DFT-HSE06 predicts that PtCuPd₄Fe₂ (space group Cmmm) (P = 16 GPa) has a total magnetic moment per atom of 1.03 μB per atom.

r2SCAN+rVV10 gives ordered Rb₀.₅K₁.₅S (space group P4̄m2) a theoretical energy band gap of 2.44 eV.

DFT-PBEsol predicts that Li₂NaKSe₂ (space group P4mm) has an ε(0) of 10.9.

PET-OMAD-S (machine-learned potential) gives ordered SrBr₁.₅Cl₀.₅ (space group P4̄m2) a speed of sound (shear waves, polycrystal) of 1.579 km s⁻¹ and a θD from the mean sound velocity of 168.0 K.

PET-MAD-S 1.6 (machine-learned potential) gives V₂NbHfC₄ (space group Cmmm) a lowest optical-branch frequency at the BZ center (negative for an imaginary mode) of 23.59 cm⁻¹.

DFT-HSE06 predicts that BiLi₃Se₃S (space group Cm) has a ⟨dNN⟩ (Bi site, 4-fold coordination) of 2.558 Å.

rVV10 predicts that ZrTi₂S₄Se₂ (space group P3m1) has a volume per atom of 21.7 Å³/atom.

PET-MAD-S 1.6 (machine-learned potential) predicts that Zn₄MgSr (space group P6/mmm) has an E_f of -0.28 eV atom⁻¹.

TPSS predicts that ordered Ta₀.₅Nb₁.₅Se (space group P4mm) (biaxial ε∥ = -1.5%, (001) plane) has a theoretical energy band gap of 0.00 eV.

PET-OMAD-S (machine-learned potential) predicts that AuPd4In (space group P3m1) has an E_f of -0.09 eV atom⁻¹.

SG4 gives WZ AlAs (-3.6% [0001] uniaxial strain, lateral dimensions fixed) a theoretical energy band gap of 1.27 eV. Experimentally, unstrained AlAs (F-43m) has a band gap of 2.17 eV (indirect, approximate).

revPBE0+SOC predicts that ordered Al₀.₈Ga₀.₂N (space group Immm) (biaxial ε∥ = -1.2%, (001) plane) has a theoretical Eg^dir of 5.622 eV.

AM05 gives NbAlO₄ (space group I4̄m2) (I4̄m2 symmetry prior to optimization) a relative permittivity εr (electronic contribution, averaged over directions) of 4.975, a polarization-averaged long-wavelength refractive index of 2.230 and a linear birefringence (e-ray index minus o-ray index) of -0.022.

DFT-HSE06 gives CrMgCa₂O₆ (space group I4/m) a theoretical energy band gap of 1.71 eV.

HSE06+D3 gives YHSeS (space group Pm) a volume per atom of 23.3 Å³/atom.

DFT-PBEsol predicts that CsBi2F7 (space group Cmmm) (+0.75% uniaxial strain along [001]) has a lowest optical-branch frequency at the BZ center (negative for an imaginary mode) of -38.26 cm⁻¹.

DFT-HSE06 predicts that Co₂Si (space group Fm3̄m) (biaxial ε∥ = -2%, (001) plane) (remark: doubtful) has a lowest optical-branch frequency at the BZ center (negative for an imaginary mode) of 198.8 cm⁻¹.

DFT-r2SCAN predicts that ZrTiW4Mo6 (space group C2/m) (on the lattice of ZrTiV4Mo6) has an average nearest-neighbor distance of 2.649 Å and a ⟨dNN⟩ (W site, 14-fold coordination) of 2.878 Å.

OFR2 gives Sn₂TeSe₆ (space group C2/m) (remark: doubtful: the gap is so narrow that the bands may be inverted) a directional harmonic mean hole mass ⟨1/mh*⟩⁻¹ of 0.560 m0.

DFT-HSE06 gives Al₂IrNb (space group P4/mmm) a mean density of states in a window of roughly ±0.2 eV centred on EF of 0.208 states/eV per atom and an average Fermi velocity of 9.199 10⁵ m/s.

DFT-PBEsol predicts that NiPtAgTa (space group I4̄m2) has a volume per atom of 14.6 Å³/atom.

r2SCAN+rVV10 predicts that Mg₂Cu₄SiGeS₈ (space group Pm) has an E_f of -0.84 eV atom⁻¹.

DFT-r2SCAN gives KHO (space group Cmc21) a volume per atom of 13.6 Å³/atom. In the lab, KHO (P21/c) shows a volume of 14.04 Å³/atom (diffraction).

HSE03 predicts that AlInV₄C₂ (space group P6̄m2) has a volume per atom of 12.4 Å³/atom.

DFT-HSE06 gives Ag3AsSe4 (space group P-43m) (-0.8% biaxial strain in the (111) plane) (remark: without LO-TO splitting) a maximum zone-center phonon frequency (no LO-TO splitting) of 267 cm⁻¹.

DFT-r2SCAN gives Ta₂CO (space group P4/mmm) a ρ_calc of 14.62 g/cm^3, an average nearest-neighbor distance of 2.217 Å, a C–neighbour distance averaged over the 6 closest atoms of 2.229 Å and an O–neighbour distance averaged over the 6 closest atoms of 2.229 Å.

DFT-PBEsol predicts that K2NiF4-type MnRb₂F₄ (remark: not the ground state) has a maximum site-projected spin moment of 4.327 μB.

DFT-r2SCAN gives Al₄Rh₃Ru (space group P4/mmm) a ρ_calc of 8.141 g/cm^3, an average nearest-neighbor distance of 2.558 Å, a lattice parameter a of 2.980 Å, a lattice constant c of 11.89 Å and a ⟨dNN⟩ (Rh site, 14-fold coordination) of 2.755 Å.

MACE-MPA-0 (machine-learned potential) predicts that AgYSSe (space group Cmm2) has a lowest optical-branch frequency at the BZ center (negative for an imaginary mode) of 41.28 cm⁻¹.

DFT-r2SCAN predicts that ScAlN2 (space group R-3m) (at 16 GPa) has a lattice parameter a of 2.979 Å, a lattice constant c of 14.49 Å, a ρ_calc of 4.471 g/cm^3, an average nearest-neighbor distance of 2.073 Å, a shortest N nearest-neighbour distance of 2.042 Å and a maximum first-shell N–neighbour separation r_max of 2.164 Å.

MS2 predicts that Ir₂SrAs₂ (space group I4/mmm) has a mean density of states in a window of roughly ±0.2 eV centred on EF of 0.418 states/eV per atom.

MACE-MPA-0 (machine-learned potential) predicts that InAuPd₂ (space group P4/mmm) (remark: without LO-TO splitting) has a maximum zone-center phonon frequency (no LO-TO splitting) of 164 cm⁻¹.